Crystal & Space group & System & Theory & Remark & Result & measured \\
\hline
GaAs & - & - & DFT-PBEsol & - & formation energy from the elements -0.32 eV atom⁻¹ & formation enthalpy -71 kJ/mol (298 K) \\
Nb$_{4}$GeSiN$_{2}$ & P$\bar{6}$m2 & - & PET-OMAD-S (machine-learned potential) & - & formation energy from the elements -0.83 eV atom⁻¹ & - \\
NaGaSe2 & R-3m & - & MS2 & doubtful: it includes the strain energy of another functional's geometry & formation energy from the elements -0.79 eV atom⁻¹ & - \\
plattnerite (PbO$_{2}$) & - & uniaxially strained by -1.5% along [100] & DFT (r2SCAN) & - & atomic volume 14.1 Å3/atom & unstrained PbO2 (P42/mnm): volume 13.88 Å³/atom (diffraction) \\
HfCuNiAl & P63mc & - & DFT-PBEsol & - & atomic volume 14.4 Å3/atom & - \\
AuGaSe$_{2}$ & P4$_{2}$/m & -1% equibiaxial strain in (110) & SCAN0 & - & calculated minimum direct energy gap 4.738 eV & - \\
K3BrI2 & P-3m1 & - & BLYP & - & formation energy from the elements -1.87 eV atom⁻¹ & - \\
SrBi$_{2}$ZrO$_{6}$ & R3 & under 8 GPa & DFT (r2SCAN) & - & a-axis length 5.954 angstrom; unit-cell parameter c 14.15 angstrom; ρ 7.946 g/cm^3; mean NN distance 2.161 angstrom; minimum distance from O to its nearest neighbors 2.043 angstrom; longest O–neighbour distance in the first coordination sphere 2.365 angstrom & - \\
MgScIrPt & P4mm & - & DFT-PBEsol & - & atomic volume 15.8 Å3/atom & - \\
Al$_{6}$PAs$_{5}$ & P$\bar{4}$m2 & - & DFT-PBEsol & - & S-wave velocity of the polycrystalline material 3.402 km/s; Debye temperature (elastic) 399.4 K & - \\
Sn$_{3}$S$_{2}$Se$_{4}$ & P$\bar{3}$m1 & ε$_{biax}$ = +4.5% in the (0001) plane, all other strains zero & HSE06+D3 & without LO-TO splitting & highest-frequency Γ mode without LO–TO splitting 302 1/cm & - \\
zinc-blende InSb & F-43m & +1% uniaxial strain along [110] & DFT-PBEsol & - & strain energy 0.552 meV/atom; uniaxial tensile stress (negative in compression) 0.533 GPa & - \\
AgBiOTe & P4/nmm & - & DFT (r2SCAN) & without LO-TO splitting & highest-frequency Γ mode without LO–TO splitting 374 1/cm & - \\
Nb2CoSi2 & Immm & - & DFT-PBEsol & - & wavenumber of the lowest-lying optical phonon at the Brillouin zone centre (negative if imaginary) 126.4 1/cm; electron-phonon mass enhancement parameter λ 0.339; electronic mean free path at room temperature 4.868 nm & - \\
CoPdSi2 & Pmc21 & - & DFT-PBEsol & - & density of states N(E) averaged over approximately E$_{F}$ ± 0.2 eV 0.277 states/eV per atom; shear modulus (VRH average) 80.33 GPa; Hill Young's modulus E$_{H}$ 211.1 GPa; Poisson's ratio (Hill) 0.314; longitudinal acoustic velocity (polycrystalline average) 6.435 km/s; S-wave velocity of the polycrystalline material 3.353 km/s & - \\
FeRhCoSi & F$\bar{4}$3m & uniaxially strained by -1% along [001] & hybrid DFT (HSE06) & - & atomic volume 12.3 Å3/atom & - \\
Ca$_{2}$ZnAsSb & Cmc2$_{1}$ & - & DFT-PBEsol & - & atomic volume 25.2 Å3/atom & - \\
TaW$_{3}$CN$_{3}$ & P3m1 & - & DFT-PBEsol & - & compression modulus 285 GPa & - \\
MgHg3Se2Te2 & P3m1 & at 8 GPa & r²SCANh+SOC & doubtful: the gap is so narrow that the bands may be crossed or inverted & calculated bandgap energy 0.12 eV & - \\
SnCl$_{2}$ & C2/m & - & DD-RSH-CAM & - & calculated minimum direct energy gap 3.765 eV & SnCl2 (Pnma): band gap 3.9 eV (300 K, diffuse reflectance) \\
Co$_{3}$Ni & Pm$\bar{3}$m & under 1.5 GPa & DFT (r2SCAN) & without LO-TO splitting & highest-frequency Γ mode without LO–TO splitting 265 1/cm & - \\
Au2AgSn2 & P-3m1 & - & SOGGA & - & atomic volume 21.4 Å3/atom & - \\
TaW2Mo & Immm & - & HSEsol & - & atomic volume 15.9 Å3/atom & - \\
PtAg2In & I-4m2 & - & DFT (r2SCAN) & - & ρ 12.52 g/cm^3; mean NN distance 2.855 angstrom; a-axis length 4.323 angstrom; unit-cell parameter c 7.458 angstrom; average distance from the Ag site to its 12 nearest neighbors 2.922 angstrom & - \\